DFT results

HSE06 predicts that monoclinic Ba2Ag2Se3 in No. 12 has an a-axis length of 16.42 angstrom, a cell parameter along the b axis of 4.425 angstrom, a c of 13.06 angstrom, a calculated density of 6.006 g/cc, an average nearest-neighbor distance of 2.890 angstrom and a lattice parameter β (conventional cell) of 122.1 degrees.
HSE06+D3 gives monoclinic TeBr3 in No. 8 (at 0.5 GPa) an a-axis length of 6.834 angstrom, a cell parameter along the b axis of 11.82 angstrom, a c of 7.198 angstrom, a calculated density of 4.433 g/cc, an average nearest-neighbor distance of 2.615 angstrom and a minimum first-shell distance around Br of 2.537 angstrom.
PBEsol gives MgAg2TiSe4 in I-4 an a-axis length of 5.920 angstrom, a c of 11.53 angstrom, a calculated density of 4.961 g/cc, an average nearest-neighbor distance of 2.470 angstrom, a minimum first-shell distance around Ti of 2.395 angstrom and a maximum first-shell Ti–neighbour separation r_max of 2.395 angstrom.
r2SCAN predicts that CsAuF6 in R-3 (remark: doubtful: two programs disagree under PBEsol) has an a-axis length of 7.867 angstrom. Measurements on it find a = 7.81 Å (powder XRD).